{"formula": "chalcopyrite-type zinc tin antimonide", "xc": "r2SCAN+rVV10", "r2SCAN phonon thermal conductivity in the a direction at 300 K from Boltzmann transport theory [W/m·K]": 12.60, "κL along b at 300 K (r2SCAN, phonon BTE) [W/m·K]": 12.60, "lattice thermal conductivity κL in the c direction at 300 K from the phonon BTE with the r2SCAN functional [W/m·K]": 12.00, "phonon MFP at 50% of cumulative κL at 300 K from the Boltzmann transport equation with r2SCAN [nm]": 183.9, "isotopically pure average lattice thermal conductivity at 300 K (r2SCAN, BTE) [W/m·K]": 12.67, "four-phonon contribution to the total scattering rate of heat-carrying phonons at 300 K (BTE, r2SCAN) [%]": 15.0, "experiment": "thermal conductivity 4.1 W/(m K) (polycrystal, 85% dense, 295 K, less the electrons' part, laser flash)"}
{"formula": "iridium pernitride", "sg": "P21/c", "xc": "r²SCAN", "optical dielectric constant calculated with r2SCAN": 16.40}
{"formula": "Cu2GeTe2Se", "sg": "Cmc21", "xc": "r²SCAN", "e-ph coupling parameter for 0.1 doped holes per atom using the r²SCAN functional": 0.24, "Allen–Dynes log-average phonon frequency (0.1 holes/atom, r2SCAN) [meV]": 9.3, "r2SCAN-based critical temperature for superconductivity in anisotropic theory under p-type doping of 0.1 holes per atom [K]": 0.0, "superconducting Tc at 0.1 holes/atom (r2SCAN) [K]": 0.0}
{"formula": "Zn2Cr5(PO4)6", "sg": "P-1", "xc": "r2SCAN+U", "D_calc [g/cm³]": 3.95, "energy relative to competing phases [meV atom⁻¹]": 0}
{"formula": "Ca3(BO3)P", "sg": "P63/mmc", "xc": "perturbation theory (r2SCAN)", "clamped-ion permittivity ε∞ used for AMSET transport calculations": 4.6}
{"formula": "Mg3Ni2O4(O2)", "sg": "C2/m", "xc": "r²SCAN", "atomic volume [Å^3/atom]": 9.4}
{"formula": "Li4Mn3O8", "sg": "C2/m", "case": "temperature: 300", "xc": "r2SCAN+U", "four-phonon scattering fraction for heat-carrying modes at 300 K from the Boltzmann transport equation with r2SCAN+U [%]": 19.0, "Λ50 (r2SCAN+U phonon BTE, 300 K) [nm]": 15.2}
{"formula": "La3GaO6", "sg": "Cmc21", "xc": "r2SCAN+rVV10", "highest piezoelectric coupling k² for thickness-longitudinal vibration [%]": 0.0, "largest d33 over all crystal orientations [pC/N]": 1.94, "e33,max [C/m2]": 0.09, "maximum effective transverse piezoelectric coefficient e31,f [C/m2]": 0.30, "maximum longitudinal piezoelectric voltage coefficient [mV m/N]": 12.9, "max. harvester FoM e31,f²/ε [GPa]": 0.6}
{"formula": "BiZnO3", "sg": "R3", "xc": "r²SCAN", "maximum directional lattice thermal conductivity at 300 K from the Boltzmann transport equation with r2SCAN [W/m·K]": 2.04}
{"formula": "scheelite-type calcium molybdate", "xc": "Boltzmann equation in the hybrid HSE06", "relative coherence contribution to the lattice thermal conductivity at 300 K (BTE, HSE06) [%]": 12.89, "κL,max/κL,min at 300 K (HSE06, BTE)": 1.12, "phonon thermal conductivity κph at 300 K in the direction of poorest heat conduction, calculated with HSE06 [W/m·K]": 2.68, "avg. phonon linewidth/frequency (300 K, BTE, HSE06) [%]": 2.78, "HSE06-BTE ⟨κl⟩ at 300 K [W/m·K]": 2.90, "experiment": "thermal conductivity 3.97 W/(m K) (298 K)"}
{"formula": "NpRu2Si2", "sg": "I4/mmm", "xc": "r²SCAN", "maximum atomic magnetic moment μ_max [μ_B]": 3.62, "saturation magnetic polarisation Js [T]": 0.00, "Fermi-level spin polarization magnitude [%]": 0.00, "lowest energy among non-FM spin configurations, referenced to FM [meV per magnetic atom]": -95, "experiment": "ordered moment 1.5 μB (for Np)"}
{"formula": "Zn2GaO2N", "sg": "P63mc", "xc": "r²SCAN", "atomic volume [Å^3/atom]": 11.6}
{"formula": "YMoN2", "sg": "Pnma", "xc": "r2SCAN with the coupling to phonons", "electronic specific heat coefficient γ calculated with r2SCAN [mJ/(mol K²)]": 0.73}
{"formula": "Ag2InAlSe2S2", "sg": "C2", "xc": "phonons at Γ and the response to a field (r2SCAN)", "εs (AMSET input)": 9.3, "effective phonon energy for polar optical scattering [meV]": 26}
{"formula": "zinc thiogallate", "sg": "P-42m", "xc": "perturbation theory (r2SCAN)", "clamped-ion permittivity ε∞ used for AMSET transport calculations": 5.6}
{"formula": "CuNiSbS3", "sg": "P212121", "xc": "r²SCAN", "maximum directional lattice thermal conductivity at 300 K from the Boltzmann transport equation with r2SCAN [W/m·K]": 3.85}
{"formula": "vysotskite (palladium(II) sulfide)", "sg": "P42/m", "case": "gap: own, wavelength: 365, period: 100, width: 30, height: 150", "xc": "Meep, on r2SCAN", "WGP ER (λ = 365 nm) [dB]": 27.9, "WGP transmission T (λ = 365 nm) [%]": 65}
{"formula": "CaMg5O6", "sg": "C2/m", "xc": "HSE", "calculated bandgap energy [eV]": 6.15}
{"formula": "Hf2ZrZnN", "sg": "Cmcm", "xc": "the bands' velocities (r2SCAN, with PBEsol's spin-orbit correction)", "bare plasma frequency from the r2SCAN functional, after any correction for spin-orbit effects [eV]": 3.72}
{"formula": "B19 MoPt", "xc": "r2SCAN, from the Fermi surface", "mean plasma energy ħω_p [eV]": 5.18}
{"formula": "Zn2Al2S5", "sg": "P21", "case": "(10-1) surface", "xc": "r²SCAN", "surface formation energy [J/m^2]": 0.34}
{"formula": "ZnBeSe2", "sg": "I-42d", "xc": "r2SCAN+rVV10", "net spin moment [μB per atom]": 0.00}
{"formula": "fayalite (ferrous orthosilicate)", "xc": "HSE", "Λ50 at 300 K (phonon BTE, HSE06) [nm]": 14.3, "4ph share of the total scattering rate of heat-carrying phonons at 300 K (HSE06 phonon BTE) [%]": 10.4}
{"formula": "Zn5Se4S", "sg": "I-4", "case": "temperature: 900, carriers: holes, doping: 19", "xc": "r²SCAN", "longitudinal (P-wave) modulus fed into AMSET [GPa]": 109}